Calculations on V substituting for Cr (site 1 of 2) in Cr3Se4 [P-1] (1 in 12) with PBEsol yield a density of states N(E) averaged over approximately EF ± 0.4 eV of 0.479 states/eV per atom, a spin polarisation of the electronic states near the Fermi level of -2.08 %, a M_tot per cell of 0.553 μ_B and a maximum site-projected spin moment of 2.727 μ_B.
With HSE06, we obtain for hexagonal Au-Cu-Zn compound Au3Cu2Zn3(10-10) surface [P-62m] (6.0 Å thin film) a theoretical band gap of 0.00 eV.
Calculations on triclinic Ge3PO4F3 [P1] with HISS yield a compression modulus of 10 GPa.
Calculations on Ag substituting for Ir in L10 VIr [P4/mmm] (1 in 16) with r2SCAN (remark: doubtful: the cell, or its vacuum, may be too small for this result) yield a mean distance between the dopant and its 12 nearest neighbours of 2.749 Å.
As measured, MoO3 (Pnma) has a band gap of 3.0 eV (orthorhombic layered). With HSE06, we obtain for orthorhombic MoO3 a theoretical largest spacing between adjacent energy levels near the Fermi level of 3.294 eV and a theoretical highest occupied to lowest unoccupied eigenvalue gap of 3.294 eV.
With PBEsol, we obtain for a (110)-oriented surface of tetragonal PdAl4Si (palladium aluminum silicide) [I41/amd] (6.3 Å thin film) a work function φ of 4.52 eV.
Calculations on rhombohedral MgTi2C (magnesium titanium carbide) [R3m] with PBEsol yield an elastic constant C13 of 33.17 GPa, an elastic constant C33 of 181.4 GPa, an elastic constant C44 of 10.25 GPa and a Hill-averaged Poisson ratio of 0.343.
Calculations on Ta3MoSi2C6 [P3m1] with MGGAC yield a density of states N(E) averaged over approximately EF ± 0.4 eV of 0.366 states/eV per atom.
With r2SCAN, we obtain for ScZrRuIn [P4mm] a lattice parameter a of 3.247 Å and a cell length c of 7.395 Å.
Calculations on Se substituting for P in a sheet of LiAlP2S6 (1 in 8) with optB88-vdW (remark: doubtful: it includes the strain energy of another functional's geometry) yield a substitutional energy of 3.27 eV.
Calculations on monoclinic Cu-Al compound CuAl7 [Cm] with rMS-RPBEl yield a density of states N(E) averaged over approximately EF ± 0.4 eV of 0.344 states/eV per atom.
With HSE06, we obtain for rhombohedral Cd7Se5Te2 [R3m] a theoretical largest spacing between adjacent energy levels near the Fermi level of 0.927 eV and a theoretical highest occupied to lowest unoccupied eigenvalue gap of 0.927 eV.
With vdW-DF3-opt1, we obtain for tetragonal LiZnPO4(100) surface [I-4] (4.7 Å thin film) an electron affinity χ of 3.94 eV.
Calculations on trigonal Al4SeS3Cl4 [P3m1] with r²SCAN+D3(BJ) yield a mean atomic volume of 23.7 Å3/atom.
Calculations on Na substituting for K (site 4 of 4) in K4SnO4 [P-1] (1 in 16) with HSE06 yield a theoretical largest spacing between adjacent energy levels near the Fermi level of 3.961 eV and a theoretical highest occupied to lowest unoccupied eigenvalue gap of 3.961 eV.
Calculations on a V_Al[0] center (8-fold site) in monoclinic Hf4Ta2Al3C3 (hafnium tantalum aluminum carbide) [C2/c] (24-atom supercell, elemental reference states) with SevenNet-0 (machine-learned potential) yield an E_form of 1.81 eV.